{"formula": "tetragonal F4 Na1 V1", "sg": "I41md", "xc": "r²SCAN+rVV10", "energy of formation [eV/atom]": -3.21}
{"formula": "tetragonal Co2 Ga1 Nb2 Sb1", "sg": "P-4m2", "xc": "r2SCAN", "energy of formation [eV/atom]": -0.37}
{"formula": "orthorhombic F1 Gd1 O6 U2", "sg": "Aem2", "xc": "r2SCAN", "energy of formation [eV/atom]": -3.67}
{"formula": "orthorhombic Hf1 I5 Na1", "sg": "Pnna", "xc": "r2SCAN", "energy of formation [eV/atom]": -1.15}
{"formula": "orthorhombic Na(HF)2F·H2O", "sg": "C2221", "xc": "r²SCAN+rVV10", "energy of formation [eV/atom]": -1.79}
{"formula": "cubic Mn4 O12 Pt3 Th1", "sg": "Im-3", "xc": "r2SCAN", "energy of formation [eV/atom]": -1.82}
{"formula": "CoPO4", "sg": "P3121", "xc": "r²SCAN+U", "energy of formation [eV/atom]": -1.89}
{"formula": "zinc-blende MgSe", "sg": "F-43m", "xc": "r2SCAN", "energy of formation [eV/atom]": -1.47, "experimental value": "MgSe (Fm-3m): formation enthalpy = -293 kJ/mol, or -1.52 eV/atom (powder, tabulated experimental enthalpy)"}
{"formula": "orthorhombic Cs1 F6 Mn1 V1", "sg": "Imma", "xc": "r2SCAN", "energy of formation [eV/atom]": -3.17}
{"formula": "monoclinic Ca1 La1 O4 Sc1", "sg": "C2/m", "xc": "PBE", "energy of formation [eV/atom]": -3.27}
{"formula": "cubic Ag1 F6 Li1 Na2", "sg": "Fm-3m", "xc": "r2SCAN", "energy of formation [eV/atom]": -2.24}
{"formula": "hexagonal N2 Ta1 Y1", "sg": "P63/mmc", "xc": "r2SCAN", "energy of formation [eV/atom]": -1.64}
{"formula": "orthorhombic Cs2 Pd1 Se4", "sg": "Pmna", "xc": "r²SCAN+rVV10", "energy of formation [eV/atom]": -0.84}
{"formula": "hexagonal Cu1 Fe1 La1 Ni3", "sg": "P-6m2", "xc": "r2SCAN", "energy of formation [eV/atom]": -0.15}
{"formula": "Hf3TiRe2Ni2", "sg": "P-4m2", "xc": "r2SCAN", "energy of formation [eV/atom]": -0.40}
{"formula": "orthorhombic F6 Rb1 Sc1 Zn1", "sg": "Pmma", "xc": "r2SCAN", "energy of formation [eV/atom]": -3.44}
{"formula": "monoclinic Fe1 Mn1 O3", "sg": "C2/m", "xc": "r²SCAN+U", "energy of formation [eV/atom]": -1.80}
{"formula": "Sr2Cu2O5", "sg": "Ima2", "xc": "PBEsol", "energy of formation [eV/atom]": -1.58}
{"formula": "Hf2TiNbTe2", "sg": "P4mm", "xc": "r²SCAN+rVV10", "energy of formation [eV/atom]": -0.54}
{"formula": "trigonal Al1 Mg2 Sb1 Se5", "sg": "P3m1", "xc": "r2SCAN", "energy of formation [eV/atom]": -0.99}
{"formula": "hexagonal Cu1 Gd1 Sn1", "sg": "P63mc", "xc": "r2SCAN", "energy of formation [eV/atom]": -0.63}
{"formula": "monoclinic Li1 Ni1 O2", "sg": "P2/c", "xc": "r2SCAN", "energy of formation [eV/atom]": -1.55, "experimental value": "Li1 Ni1 O2 (R-3m): formation enthalpy = -593.2 kJ/mol (powder, 298 K, high-temperature oxide melt drop solution calorimetry)"}
{"formula": "ThIrPd", "sg": "I4/mmm", "xc": "r2SCAN", "energy of formation [eV/atom]": -0.94}
{"formula": "orthorhombic Co1 F7 K1 Mn1", "sg": "Imma", "xc": "r²SCAN+U", "energy of formation [eV/atom]": -2.65}